Simulation summary

Calculations on monoclinic K3Bi2NpTe6 (C2/m, monoclinic) with r2SCAN+rVV10 shifted to the HSE06 gap yield a refractive index at 589 nm (perpendicular to the ab plane) of 2.92, a refractive index at 589 nm (along b) of 3.34 and a refractive index at 589 nm (along a) of 3.34.
Calculations on tetragonal Zn2SnS4 (P-42m, tetragonal) with r2SCAN shifted to the HSE06 gap yield a refractive index at 589 nm (across c) of 2.55 and a refractive index at 589 nm (along c) of 2.52.
As measured, SbF3 (Ama2) has a refractive index of 1.629 (powder, at 589 nm, greatest principal value, grain immersion in white light) and a refractive index of 1.667 (at 589 nm, greatest principal value). With r2SCAN+rVV10 shifted to the HSE06 gap, we obtain for rhombohedral SbF3 (antimony(III) fluoride) (R-3, rhombohedral) a refractive index at 589 nm (across c) of 1.59 and a refractive index at 589 nm (along c) of 1.53.
Calculations on rhombohedral LiBiGe3Te5 (R3m, rhombohedral) with r2SCAN shifted to the HSE06 gap + SOC yield a refractive index at 589 nm (across c) of 5.33 and a refractive index at 589 nm (along c) of 6.08.
Calculations on triclinic CrVO3 (P1, triclinic) with r2SCAN+U shifted to the HSE06 gap yield a refractive index at 589 nm (nearly perpendicular to the ac plane) of 2.41, a refractive index at 589 nm (at 15° from a) of 2.48 and a refractive index at 589 nm (at 15° from c) of 2.49.
With r2SCAN+rVV10 shifted to the HSE06 gap, we obtain for tetragonal C8H9F8N4NiSb (P4/nmm, tetragonal) a refractive index at 589 nm (across c) of 1.67 and a refractive index at 589 nm (along c) of 1.76.
With r2SCAN+rVV10 shifted to the HSE06 gap, we obtain for monoclinic LiAuCl4 (lithium tetrachloroaurate) (C2/c, monoclinic) a refractive index at 589 nm (along b) of 1.96, a refractive index at 589 nm (perpendicular to the bc plane) of 2.25 and a refractive index at 589 nm (along c) of 2.37.
With r2SCAN+rVV10 shifted to the HSE06 gap, we obtain for CsTlTcCl6 (P-31c) a refractive index at 589 nm (across c) of 2.00 and a refractive index at 589 nm (along c) of 1.89.
Calculations on tetragonal NH4Sb4F13 (I-4, tetragonal) with r2SCAN shifted to the HSE06 gap yield a refractive index at 589 nm (across c) of 1.65 and a refractive index at 589 nm (along c) of 1.68.
With r2SCAN shifted to the HSE06 gap, we obtain for monoclinic Al3O4F (Cc, monoclinic) a refractive index at 589 nm (at 15° from c) of 1.64, a refractive index at 589 nm (at 35° from a) of 1.66 and a refractive index at 589 nm (along b) of 1.66.
Experiment gives PbSO4 (Pnma) a refractive index of 1.88 (at 589 nm) and a refractive index of 1.89 (anglesite, at 589 nm). With r2SCAN shifted to the HSE06 gap + SOC, we obtain for PbSO4 (Pnma) a refractive index at 589 nm (along a) of 1.88, a refractive index at 589 nm (along b) of 1.89 and a refractive index at 589 nm (along c) of 1.88.
With r2SCAN shifted to the HSE06 gap + SOC, we obtain for monoclinic FrP2IO8 (C2/m, monoclinic) a refractive index at 589 nm (at 32° from a) of 1.90, a refractive index at 589 nm (along b) of 2.00 and a refractive index at 589 nm (at 25° from c) of 2.02.
With r2SCAN shifted to the HSE06 gap, we obtain for Na8SnSi6O18 (R-3m) a refractive index at 589 nm (across c) of 1.58 and a refractive index at 589 nm (along c) of 1.59.
With r2SCAN shifted to the HSE06 gap, we obtain for monoclinic Li4TlSbO6 (C2, monoclinic) a refractive index at 589 nm (nearly perpendicular to the ab plane) of 1.91, a refractive index at 589 nm (at 5° from a) of 1.97 and a refractive index at 589 nm (along b) of 1.98.
Calculations on Na2Au2ThTe4 (C2/m) with r2SCAN+rVV10 shifted to the HSE06 gap yield a refractive index at 589 nm (along b) of 3.59, a refractive index at 589 nm (at 28° from a) of 3.66 and a refractive index at 589 nm (at 51° from c) of 3.78.
With r2SCAN+rVV10 shifted to the HSE06 gap, we obtain for monoclinic TbBiBr6 (C2, monoclinic) a refractive index at 589 nm (perpendicular to the ab plane) of 2.12, a refractive index at 589 nm (along a) of 2.18 and a refractive index at 589 nm (along b) of 2.19.